Computed values

Y2Ni3RhAs4 [P-4m2] was studied in r2SCAN, where its mean atomic volume equals 16.3 Å3/atom.

Within r2SCAN, Au2Si [Fm-3m] is found to have a mean atomic volume of 17.9 Å3/atom.

Within r2SCAN, ScNi2In [P6_3/mmc] is found to have a mean atomic volume of 15.6 Å3/atom.

Within r2SCAN, Sr2PdTiO6 [P21/c] is found to have a mean atomic volume of 12.0 Å3/atom.

Sn2PO4 [C2] was studied in r2SCAN+rVV10, where its mean atomic volume equals 17.9 Å3/atom.

AgInSe2 [Pna21] was studied in r2SCAN+rVV10, where its mean atomic volume equals 27.6 Å3/atom. Measurements on AgInSe2 (I-42d) find a volume of 27.27 Å³/atom (diffraction).

Nb2NiAl3 [P6_3/mmc] was studied in r2SCAN, where its mean atomic volume equals 14.8 Å3/atom.

K5TaO5 [C2/c] was studied in r2SCAN, where its mean atomic volume equals 18.5 Å3/atom.

Within r2SCAN, Cu5Ag3 [P4/mmm] is found to have a mean atomic volume of 13.7 Å3/atom.

Within r2SCAN, La2OS2 [P21/c] is found to have a mean atomic volume of 22.8 Å3/atom.

Y5ZnTe4 [I4/m] was studied in r2SCAN+rVV10, where its mean atomic volume equals 28.4 Å3/atom.

Within r2SCAN+rVV10, BaSe2O5 [C2/c] is found to have a mean atomic volume of 16.2 Å3/atom.

SrFeN2 [P-1] was studied in r2SCAN, where its mean atomic volume equals 14.4 Å3/atom.

Within r2SCAN, Ca2Cu4InSn3 [P-4m2] is found to have a mean atomic volume of 20.8 Å3/atom.

Within r2SCAN, Sr2Pd6AlSi [C2/m] is found to have a mean atomic volume of 20.5 Å3/atom.

Y5Co2Al2 [Pbam] was studied in r2SCAN, where its mean atomic volume equals 23.0 Å3/atom.